Calculated properties

Ba2CaTeO6 (space group Fm-3m) | r2SCAN+SOC (remark: doubtful) | hole effective mass (harmonic mean over directions) 1.602 m_0
Pb₂BiNbO₆ (space group Amm2, orthorhombic), -2% biaxial strain in the (010) plane | optB86b-vdW | hole effective mass (harmonic mean over directions) 0.670 m_0
K₂SnCl₆ (space group Fm3̄m, cubic), -1.2% uniaxial strain along [110] | PW91 (remark: doubtful) | hole effective mass (harmonic mean over directions) 1.601 m_0
NiWO₄ (space group P2/c, monoclinic), +0.75% biaxial strain in the (001) plane | PW91 | hole effective mass (harmonic mean over directions) 2.378 m_0 | largest atomic spin magnetic moment 1.558 μB [expt.: NiWO4 (P2/c): ordered moment = 2.25 μB (for Ni, by neutron diffraction, on a single crystal)]
Cs₂AgInCl₆ double perovskite (space group Fm3̄m, cubic), +1% uniaxial strain along [111] | mBJ (remark: doubtful) | hole effective mass (harmonic mean over directions) 0.955 m_0
Cs₂PbGeI₆ (space group P4/mmm, tetragonal) | LDA | hole effective mass (harmonic mean over directions) 0.105 m_0
Ba₃ZrSn₂O₉ (space group P4/mmm, tetragonal), +1.2% biaxial strain in the (001) plane | PBE | hole effective mass (harmonic mean over directions) 1.991 m_0 | energy relative to the unstrained structure 3.450 meV per atom | average of the two in-plane principal stresses (tension taken as positive) 3.317 GPa
Li₂BiNbO₆ (space group R3̄, rhombohedral), -1% biaxial strain in the (0001) plane | r2SCAN | hole effective mass (harmonic mean over directions) 2.064 m_0
YScF₆ (space group P3̄m1, trigonal) | PBE (remark: doubtful) | hole effective mass (harmonic mean over directions) 3.073 m_0
Zn₂SiGeN₄ (space group Pc, monoclinic), -2% biaxial strain in the (001) plane | mBJ (remark: doubtful) | hole effective mass (harmonic mean over directions) 1.314 m_0
Al5As3Sb2 (space group C2) | PBE | hole effective mass (harmonic mean over directions) 0.223 m_0
MgCd5S6 (space group Cm) | PBE | hole effective mass (harmonic mean over directions) 0.450 m_0
InAl3P4 (space group R3m), +0.75% biaxial strain in the (10-10) plane | WC | hole effective mass (harmonic mean over directions) 0.343 m_0 | energy relative to the unstrained structure 1.183 meV per atom | average of the two in-plane principal stresses (tension taken as positive) 1.139 GPa
InGaAl2O6 (space group R3) | PBEsol | hole effective mass (harmonic mean over directions) 1.809 m_0
InGaN2 (space group Cm) | PBEsol | hole effective mass (harmonic mean over directions) 0.221 m_0
ordered In₀.₄Ga₀.₆N (space group C2, monoclinic) | rSCAN | hole effective mass (harmonic mean over directions) 0.293 m_0